DFT results

tetragonal AlVS4 (I-4)
functional: DFT (PBEsol)
hole mass (harmonic mean over directions): 0.801 m_e

hexagonal CrMoNi6 (P-6m2), under 2.5 GPa
functional: DFT (PBEsol)
lattice constant a: 4.969 Å
lattice constant c: 4.112 Å
density: 9.446 g/cm³
mean distance to the nearest neighbour: 2.475 Å
mean distance from the Cr site to its 12 nearest neighbours: 2.496 Å

orthorhombic GeHfO4 (Cmmm), -0.8% uniaxial strain parallel to [001]
functional: DFT (PBE)
volume: 11.3 Å³ per atom
measured: unstrained GeHfO4 (I41/a): volume 10.34 Å³/atom (diffraction)

cubic Laves phase TiCo2, +1.5% uniaxial strain parallel to [001]
functional: EAM (force field)
volume: 13.2 Å³ per atom
measured: unstrained TiCo2 (Fd-3m): volume 12.55 Å³/atom (diffraction)

B2 WMo, under 6 GPa
functional: LAK
remark: doubtful: it includes the strain energy of another functional's geometry
enthalpy relative to the CuPt type structure: -458.2 meV/atom

orthorhombic SrCrBO4 (Ccc2)
functional: r2SCAN meta-GGA
largest spin moment on one atom: 2.910 μB

monoclinic Ga2B2AsSb3 (Pm)
functional: MACE-MPA-0 (machine-learned potential)
volume: 22.3 Å³ per atom

YLuSe2F2 (R-3m), +0.8% biaxial strain in the (0001) plane
functional: DFT (PBEsol)
hole mass (harmonic mean over directions): 0.414 m_e
energy relative to the unstrained cell: 1.189 meV/atom
mean in-plane stress, positive in tension: 1.146 GPa

hexagonal La2O3
functional: DFT (PBEsol)
remark: without LO-TO splitting
top optical phonon: 439 cm⁻¹
measured: highest zone-centre phonon 408 cm⁻¹ (single crystal, Raman spectroscopy)

monoclinic In3Cu5O4 (C2)
functional: SevenNet-l3i5 (machine-learned potential)
remark: without LO-TO splitting
top optical phonon: 574 cm⁻¹

tetragonal KAlF4 (I-4m2), [100]–[001] shear strain: +1.5%
functional: PW91
calculated smallest direct gap: 6.491 eV

SrHfFe2Ga10 (Pmmm)
functional: DFT-LDA
energy of formation: -0.34 eV per atom

orthorhombic Ga3AlP2As2 (Pmm2), +2% uniaxial strain parallel to [001]
functional: PET-OMat-S (machine-learned potential)
energy relative to the unstrained cell: 2.280 meV/atom
uniaxial stress, positive in tension: 1.666 GPa

orthorhombic TiVSi2 (Immm), +1% uniaxial strain parallel to [001]
functional: PW91
density of states within about 0.2 eV of the Fermi level: 0.645 states/eV per atom
mean Fermi velocity: 4.048 10⁵ m/s

trigonal SnC5Si2 (P3m1)
functional: GFN1-xTB (tight binding)
bulk modulus: 211 GPa

Sn2CGe (Cm)
functional: DFT (PBEsol)
volume: 21.4 Å³ per atom

hexagonal KSrCO3F (P-6m2), +3% isotropic strain within the (11-20) plane
functional: DFT (PBE)
volume: 17.4 Å³ per atom
measured: unstrained KSrCO3F (P-6m2): volume 16.07 Å³/atom (293 K, diffraction)

tetragonal K3Ta2NbO9 (P4/mmm), [100]–[001] shear strain: +4.5%
functional: DFT (PBE)
calculated smallest direct gap: 2.033 eV

rhombohedral Pb2SSe (R-3m)
functional: DFT (PBEsol)
lattice constant a: 4.244 Å
lattice constant c: 20.79 Å
density: 8.073 g/cm³
mean distance to the nearest neighbour: 2.982 Å
shortest distance from S to its first shell of neighbours: 2.962 Å
longest distance from S to its first shell of neighbours: 2.962 Å

tetragonal ScTaPd6 (P4/mmm), +1.5% uniaxial strain parallel to [110]
functional: PET-OMat-S (machine-learned potential)
energy relative to the unstrained cell: 2.363 meV/atom
uniaxial stress, positive in tension: 3.073 GPa

tetragonal Ba2Pd4PAs3 (P4mm), -1% isotropic strain within the (110) plane
functional: DFT (PBE)
strain normal to the (110) plane: 1.006 %

cubic MgPb2TeO6, biaxially strained by +1.5% in the (001) plane, cell otherwise fixed
functional: r2SCAN meta-GGA
energy relative to the unstrained cell: 5.393 meV/atom
mean in-plane stress, positive in tension: 4.334 GPa

Cd3SnTe4 (I4/mmm)
functional: r2SCAN meta-GGA
remark: doubtful
energy relative to the P4/mmm order: -7.949 meV/atom

monoclinic CoNi2B3 (C2/m)
functional: DFT (PBE)
density: 7.232 g/cm³
mean distance to the nearest neighbour: 1.940 Å
lattice constant a: 7.294 Å
lattice constant b: 2.931 Å
lattice constant c: 8.970 Å
β of the conventional cell: 90.14 °

Ta2O5 (Pbam)
functional: DFT (PBEsol)
energy relative to the Pmmn structure: 94.33 meV/atom

rhombohedral Mg2GeSiO6 (R3), +0.5% isotropic strain within the (0001) plane
functional: r2SCAN meta-GGA
calculated smallest direct gap: 5.374 eV

tetragonal Ba3Zr2O7 (I4/mmm)
functional: DFT (PBE)
calculated smallest direct gap: 3.283 eV

orthorhombic Pb3Si5 (C222)
functional: DFT (PBEsol)
energy of formation: 0.28 eV per atom

orthorhombic TeTiO4 (Cmmm)
functional: DFT (PBE)
calculated band gap: 0.75 eV

Ga5InN6 (P2/m)
functional: DFT (PBE)
mean distance from the Ga site to its 6 nearest neighbours: 2.185 Å

rock-salt MgSe (Fm-3m)
functional: WC
remark: doubtful: it includes the strain energy of another functional's geometry
energy relative to the wurtzite structure: -48.74 meV/atom

monoclinic C3Si3N8 (Pm)
functional: DFT (PBE)
remark: doubtful: it includes the strain energy of another functional's geometry
energy of formation: -0.09 eV per atom